Simulation summary

compound; symmetry; system; functional; atomic volume [Å³ per atom]; measured
rutile (titanium(IV) oxide); -; (001) in-plane biaxial strain of -1.5%; GFN1-xTB (tight binding); 9.1; unstrained TiO2 (P42/mnm): volume 10.41 Å³/atom (diffraction)
rutile iron difluoride; P4₂/mnm, #136; -; PBEsol; 11.9; volume 12.17 Å³/atom (diffraction)
trigonal SnInCuAu₂; P3m1, #156; (112̄0) in-plane biaxial strain of -3%; CHGNet 0.3.0 (machine-learned potential); 21.2; -
orthorhombic TiZrBa₂O₆; Amm2, #38; -; PBEsol; 13.8; -